DFT results

Formula & Space group & Case & Functional & Remark & Result & experiment \\
\hline
Sc11InAl12N24 & Pm & - & DFT-HSE06 & - & computed band gap 4.24 eV & - \\
La2Pd2Pb & P4/mbm & - & DFT-r2SCAN & - & cell volume per atom 25.3 A^3/atom & volume = 24.87 Å³/atom (diffraction) \\
Nb$_{4}$AlSnC$_{2}$ & P-6m2 & - & DFT-r2SCAN & - & computed band gap 0.00 eV & - \\
YTa$_{3}$O$_{9}$ & P2$_{1}$/m & - & DFT-r2SCAN & - & optical dielectric constant calculated with r2SCAN 4.85 & - \\
Cs$_{4}$RhO$_{5}$ & I4 & - & DFT-r2SCAN & the magnetic order is undecided & highest magnetic moment on any atom 1.12 Bohr magnetons; magnetization 0.15 T; lowest energy among non-FM spin configurations, referenced to FM -3 meV per magnetic atom & - \\
NbO (niobium monoxide) & Pm-3m & partner: Ag(001), face: (1 0 0) & DFT-r2SCAN & - & W$_{adh}$ with Ag(001) (DFT, r²SCAN) 2.23 J/m2 & - \\
CrCd12As23 & P1 & - & DFT-HSE06 & - & computed band gap 0.00 eV & - \\
cubic double perovskite lead magnesium tungstate & - & - & DFT-r2SCAN & - & enthalpy of formation -2.08 eV/atom & - \\